At the MACE-MPA-0 (machine-learned potential) level, zinc-blende BiGa shows a volume of 32.5 Å³ per atom.

According to r2SCAN, ordered InP₀.₅As₀.₅ [Cm, no. 8] has a volume of 27.1 Å³ per atom.

According to LDA, cubic perovskite ZrSrO₃ has a volume of 13.8 Å³ per atom. When ZrSrO3 (Pnma) is measured, the volume is 13.79 Å³/atom (diffraction).

According to r2SCAN, In₂Sc₅N₇ [C2/m, no. 12] (under biaxial strain of -1.5% in the (001) plane) has a volume of 11.6 Å³ per atom.

According to LDA, GeSSe [P3m1, no. 156] has a volume of 20.2 Å³ per atom.

At the PBE level, ordered GaP₀.₅As₀.₅ [Pmc2₁, no. 26] shows a volume of 22.2 Å³ per atom.

At the PBE level, CdZn3S4 [P3m1] (+2.4% uniaxial strain along [0001]) shows a volume of 21.8 Å³ per atom.

At the PBEsol level, In₃Ge [Fm-3m, no. 225] shows a volume of 23.6 Å³ per atom.